Computed values

| compound | space group | method | shear modulus [GPa] | Young's modulus of elasticity [GPa] | Poisson ratio | ρ [g/cm3] | modulus of hydrostatic compression [GPa] | Ranganathan–Ostoja-Starzewski anisotropy index | observed |
|---|---|---|---|---|---|---|---|---|---|
| Sr2Pd6GaP | No. 166 | r²SCAN | 24.9 | 68.8 | 0.38 | 7.47 | 95.5 | 1.3 | - |
| Cd2V2O7 | P-1 | r²SCAN | 38.2 | 103 | 0.35 | 5.17 | 109 | 0.61 | - |
| LaHfSbO6 | No. 163 | r²SCAN | 57.4 | 151 | 0.32 | 6.85 | 132 | 0.73 | - |
| BaMg2AuGa | No. 107 | r²SCAN | 14.5 | 39.3 | 0.36 | 5.90 | 45.8 | 1.4 | - |
| Rh4CuAl3 | No. 47 | r²SCAN | 102 | 264 | 0.29 | 8.85 | 214 | 0.39 | - |
| BaAg2SnSe2S2 | C2 | r²SCAN+rVV10 | 16.2 | 42.7 | 0.32 | 5.49 | 37.4 | 0.48 | - |
| BaMg4Sn3 | No. 123 | r²SCAN | 32.2 | 77.4 | 0.20 | 4.37 | 43.2 | 0.14 | - |
| tetragonal SrTiO3 | - | r²SCAN | 113 | 282 | 0.25 | 5.11 | 187 | 0.01 | SrTiO3 (Pm-3m): shear modulus 112.8 GPa (pulse-echo ultrasonics at ambient conditions), Young's modulus 267 GPa, Poisson's ratio 0.23, bulk modulus 176 GPa; SrTiO3 (cubic, Pm-3m): density 5.15 g/cm³ |